Formula	Space group	System	Functional	Remark	Result	experimental value
ScIn₂N₃	No. 164	-	DFT-PBEsol	doubtful	average high-frequency dielectric constant 9.634; lattice thermal conductivity at 300 K, averaged over x, y and z 10.60 W/m·K; lattice thermal conductivity κ⊥ (normal to c) at 300 K 11.07 W/m·K; κL,c(300 K) 9.658 W/m·K; average lattice thermal conductivity of the isotopically pure crystal at 300 K 10.61 W/m·K; polarization-averaged long-wavelength refractive index 3.104	-
KInGe	No. 187	-	DFT-r2SCAN	-	average volume per atom 32.6 Å^3/atom	-
t-lanthanum niobate	-	-	HISS	-	average volume per atom 14.0 Å^3/atom	LaNbO4 (C2/c): volume = 13.95 Å³/atom (diffraction)
RuPd2NiGe2	P-4m2	+0.5% uniaxial strain along [001]	DFT-HSE06	without LO-TO splitting	highest phonon wavenumber at q = 0 (without LO–TO splitting) 283 cm^-1	-